Computed values

formula & space group & system & expt. & method & remark & result \\
\hline
IrNi5 & Cmmm & - & - & GGA-PBEsol & - & magnetic moment 0.53 μB/atom \\
Cu3N & Pm-3m & +2.4% biaxial strain in the (110) plane, other dimensions held & Cu3N (cubic anti-ReO3, Pm-3m): highest zone-centre phonon 629.1 cm⁻¹ (film, FTIR reflectivity and transmissivity) & PBEsol+U & without LO-TO splitting & highest phonon wavenumber at q = 0 (without LO–TO splitting) 644 1/cm \\
Br2Sn & C2/m, #12 & - & - & vdW-DF-cx & - & lowest zone-center optical phonon frequency (negative if imaginary) 29.45 1/cm \\
half-Heusler NbRhSn & - & - & - & B1WC & - & computed Eg^dir 1.704 eV \\
BaF6Ti & R-3m, #166 & -1.2% [11-20] uniaxial strain & - & r²SCAN & without LO-TO splitting & highest phonon wavenumber at q = 0 (without LO–TO splitting) 620 1/cm \\
beta-CSi & - & ε_biax = +0.5% in the (111) plane & unstrained CSi (F-43m): volume 10.35 Å³/atom (diffraction) & CAM-B3LYP & - & average volume per atom 10.4 Å³/atom \\
BiGa2P & P-4m2, #115 & - & - & PET-OMAD-S (machine-learned potential) & - & average κL at room temperature 7.904 W m⁻¹ K⁻¹; phonon thermal conductivity κph in the plane normal to c at room temperature 8.519 W m⁻¹ K⁻¹; lattice thermal conductivity κL along c at room temperature 6.675 W m⁻¹ K⁻¹; average lattice thermal conductivity of the isotopically pure crystal at room temperature 7.968 W m⁻¹ K⁻¹ \\
IrRh7 & Fm-3m, #225 & - & - & PET-MAD-S 1.6 (machine-learned potential) & - & polycrystalline shear modulus in the Voigt-Reuss-Hill approximation 156.3 GPa; VRH Young's modulus 388.7 GPa; elastic stiffness coefficient c11 411.4 GPa; elastic stiffness coefficient c12 172.6 GPa; elastic stiffness coefficient c44 187.2 GPa; VRH Poisson's ratio 0.243 \\